r2SCAN run on S1 Se3 Sn4 (Pm-3m), +2.4% biaxial strain in the (111) plane finished: calculated band gap = 0.00 eV [expt.: unstrained S1 Se3 Sn4 (alloy, Pnma): band gap 0.99 eV (77 K)]
MS2 run on Al8 As5 P3 (Pm), -2.4% uniaxial strain along [001] finished: calculated smallest direct gap = 1.656 eV
PBE run on lanthanum diantimonide (LaSb2) (Cmce), +2.4% biaxial strain in the (001) plane, other dimensions held (remark: doubtful) finished: density of states within about 0.4 eV of the Fermi level = 0.417 states/eV per atom
PBEsol run on trigonal tellurium (P3_121), -1% biaxial strain in the (0001) plane finished: volume = 31.3 Å³ per atom [expt.: unstrained Te (P3121): volume 34.00 Å³/atom (diffraction)]
PBEsol run on Fe1 Mn2 Ni1 (P4/mmm), -0.75% biaxial strain in the (100) plane finished: volume = 11.2 Å³ per atom
LDA run on Ba1 Cl1 F1 (F-43m) finished: static permittivity = 12.1
PBEsol run on Mo2 N3 W1 (P6_3/mmc), -2.4% biaxial strain in the (0001) plane, other dimensions held finished: mean distance to the nearest neighbour = 2.131 Å, shortest distance from W to its first shell of neighbours = 2.135 Å, longest distance from W to its first shell of neighbours = 2.135 Å
PBE run on CoPd3B2 (Fmm2) finished: density = 9.845 g/cm³, mean distance to the nearest neighbour = 2.277 Å, lattice constant a = 4.706 Å, lattice constant b = 7.595 Å, lattice constant c = 7.546 Å, mean distance from the Pd site to its 15 nearest neighbours = 2.686 Å
PBEsol run on TiV2NbO8 (Pmmm), at 20 GPa finished: longest distance from V to its first shell of neighbours = 1.925 Å, change in volume = -6.967 %
PET-OMAD-S+D3(BJ) (machine-learned potential) run on 33R-SiC (R3m), +0.8% uniaxial strain along [0001] finished: energy relative to the unstrained cell = 1.090 meV/atom, uniaxial stress, positive in tension = 4.206 GPa
PBE run on o-hafnium oxide (Pca2_1), +1.5% biaxial strain in the (001) plane finished: energy relative to the unstrained cell = 6.313 meV/atom, mean in-plane stress, positive in tension = 5.777 GPa
PBE run on MgZn4O5 (R3m) finished: volume = 12.4 Å³ per atom
optB88-vdW run on Hf1 S7 Se1 Ti3 (P3m1), at 4.5 GPa finished: calculated band gap = 0.00 eV
PBE run on Ga5AlP4As2 (P3m1), +1.6% uniaxial strain along [11-20], other dimensions held finished: mean distance to the nearest neighbour = 2.380 Å, shortest distance from Al to its first shell of neighbours = 2.427 Å, longest distance from Al to its first shell of neighbours = 2.540 Å
Stillinger-Weber (force field) run on Cd1 Se1 Te2 Zn2 (Cm) finished: volume = 28.1 Å³ per atom
r2SCAN run on Hg3 Te4 Zn1 (Cm) (remark: doubtful: it includes the strain energy of another functional's geometry) finished: energy of formation = -0.27 eV per atom